First-principles data

PdPt4Te8 (R-3m) | r2SCAN+rVV10 | Drude plasma energy ħΩ_p: 3.29 eV | vF,rms: 5.41 ×10⁵ m/s | interconnect figure of merit ρλ: 26.6 ×10⁻¹⁶ Ω m² | ωp,min: 3.23 eV | largest principal plasma frequency: 3.41 eV | ρλ along the most favorable axis: 22.7 ×10⁻¹⁶ Ω m²
La₂RhPt₃Al₄ (P4̄m2) | r2SCAN | CIELAB lightness: 77 | CIELAB a*: 0.00 | CIELAB b* (+ yellow, − blue): 4 | chroma (C*ab): 4
Pt₂GaGe (Pmmn) | r2SCAN | Drude plasma energy ħΩ_p: 7.17 eV | vF,rms: 10.0 ×10⁵ m/s | interconnect figure of merit ρλ: 9.91 ×10⁻¹⁶ Ω m² | ωp,min: 5.76 eV | largest principal plasma frequency: 7.95 eV | ρλ along the most favorable axis: 7.86 ×10⁻¹⁶ Ω m²
Co₂RuTa₄Se₁₂ (C2/m) | r2SCAN+rVV10 | n(Co 3d) per atom summed over filled states: 7.8 | cobalt 3d band centre (filled states only, Fermi level at zero): -1.92 eV | n(Ru 4d) per atom summed over filled states: 6.9 | ruthenium 4d band centre (filled states only, Fermi level at zero): -2.42 eV | n(Ta 5d) per atom summed over filled states: 3.9 | n(Se 4p) per atom summed over filled states: 4.3
Ba₂CaWO₆ (R3̄) | r2SCAN | formation energy relative to the convex hull: 0.0 meV per atom | energy of cohesion: 6.19 eV atom⁻¹ | mass per unit volume: 6.66 g/cm³ | E_form (SOC): -3.068 eV atom⁻¹
NiSn2 (Fm-3m) | r2SCAN | Drude plasma energy ħΩ_p: 6.40 eV | vF,rms: 9.25 ×10⁵ m/s | interconnect figure of merit ρλ: 11.7 ×10⁻¹⁶ Ω m²
Nb₁₄WMo (Cmmm) | r2SCAN | density of states at the Fermi energy including spin-orbit interaction: 1.21 per eV per atom
Gd₃ZrO (Pm3̄m) | r2SCAN | imaginary part of the interband dielectric function at 3 eV: 10 | imaginary part of the interband dielectric function at 5 eV: 3.9
La₆C₂N (C2/m) | r2SCAN+rVV10 | G-modulus: 11.7 GPa | modulus of elasticity in tension: 31.8 GPa | Poisson's coefficient ν: 0.36 | mass per unit volume: 5.96 g/cm³ | bulk modulus under hydrostatic loading: 35.5 GPa | A^U: 17
U2RhIn8 (P4/mmm) | r2SCAN | maximum integrated spin magnetization within an atomic sphere: 2.61 μB [experiment: ordered moment 1.7 μB (single crystal, for U, single-crystal neutron diffraction)]
CoCrN₂ (I4̄2d) | r2SCAN | elastic constant C11: 242 GPa | elastic constant C12: 159 GPa | elastic constant C13: 172 GPa | elastic constant C33: 251 GPa | elastic constant C44: 82.8 GPa | elastic constant C66: 68.1 GPa
AcH₂ (Fm3̄m) | r2SCAN | mean atoms-in-molecules (AIM) charge on Ac: 1.67 e | mean atoms-in-molecules (AIM) charge on H: -0.84 e